First-principles data

[r2SCAN+rVV10+SOC] Cs2F4Sr in I4/mmm, (001)-plane biaxial strain: +0.5%: volume = 23.5 Å3/atom
[r2SCAN+D3(BJ)] Sb4Se4TeS in P2/m: volume = 27.5 Å3/atom
[rVV10] CaSe2Sn in P4/mmm: volume = 27.6 Å3/atom
[MS1] ZnAl2GeN4 in Pm: volume = 10.9 Å3/atom
[optB88-vdW] Sn3TeS2Se3 in P3m1: volume = 26.6 Å3/atom
[HSE06] CoCsSe2 in C2/m: volume = 23.7 Å3/atom
[LDA] Cd4SSe2Te in Pmm2: volume = 27.9 Å3/atom
[optB88-vdW] YGeS in P4/nmm: volume = 21.1 Å3/atom
[r²SCAN] Mg4SiGeO8 in I-4: volume = 11.7 Å3/atom
[MS-B86bl] CuGaTiZn in Pmmm: volume = 14.3 Å3/atom
[PET-OMat-S+D3(BJ) (machine-learned potential)] Br2ClY in P1: volume = 33.0 Å3/atom
[SevenNet-l3i5 (machine-learned potential)] NiO in R-3m: volume = 9.4 Å3/atom; vs observed: NiO (Fm-3m): volume 9.11 Å³/atom (diffraction)
[PET-OMat-S (machine-learned potential)] GaNbO4 in F-43m, ε_[110] = +0.75%, uniaxial: volume = 25.9 Å3/atom; vs observed: unstrained GaNbO4 (C2): volume 12.59 Å³/atom (diffraction)
[HSE03] BeGePAs in I212121: volume = 18.6 Å3/atom
[r²SCAN] L12 MnPt3 in Pm-3m, (111)-plane biaxial strain: -1%: volume = 14.8 Å3/atom; vs observed: unstrained MnPt3 (Pm-3m): volume 14.80 Å³/atom (diffraction)
[GGA-PBEsol] AsGaIn4P4 in Imm2: volume = 24.8 Å3/atom
[HSE06] PbSe2Sn in P4/mmm: volume = 28.3 Å3/atom
[GFN1-xTB (tight binding)] Pb6CdSe7 in I4/mmm, -0.5% biaxial strain in the (110) plane: volume = 25.8 Å3/atom
[BLYP] LiO in P42/mnm, -1.6% uniaxial strain along [100]: volume = 10.2 Å3/atom; vs observed: unstrained LiO (P63/mmc): volume 8.47 Å³/atom (diffraction)
[PET-OMat-S (machine-learned potential)] FeO3Sr2 in Immm: volume = 15.4 Å3/atom
[LDA] I5K2Li3 in C2/m (remark: doubtful: this method may have relaxed the cell to another structure than the given one): volume = 30.7 Å3/atom
[HSE06] As2Ga3In2P3 in R3m, (11-20)-plane biaxial strain: +1.5%: volume = 24.0 Å3/atom
[r2SCAN+rVV10] Pb6S5Te in C2/m: volume = 27.5 Å3/atom
[vdW-DF-C09] CdNbAu2 in P4/mmm: volume = 17.8 Å3/atom
[GGA-PBEsol] Ba4CdZn in Cmmm, (001)-plane biaxial strain: -3%: volume = 40.2 Å3/atom
[r²SCAN] AlF6LiRb2 in Fm-3m: volume = 13.2 Å3/atom
[SevenNet-l3i5 (machine-learned potential)] InGaAl4N3P3 in Cm, +3% uniaxial strain along [100]: volume = 16.1 Å3/atom
[SevenNet-0+D3(BJ) (machine-learned potential)] Sr2ZnTe2F2 in P-4m2, +3.6% biaxial strain in the (100) plane: volume = 24.7 Å3/atom
[r²SCAN] Al5As2Sb3 in Cm: volume = 26.7 Å3/atom
[HSE06] Bi4Hg2SiSn in I-4: volume = 36.0 Å3/atom
[MACE-MPA-0 (machine-learned potential)] TaW4 in I4/m: volume = 16.4 Å3/atom
[r²SCAN] CsNO3 in R32: volume = 23.3 Å3/atom; vs observed: CsNO3 (P31): volume 18.00 Å³/atom (diffraction)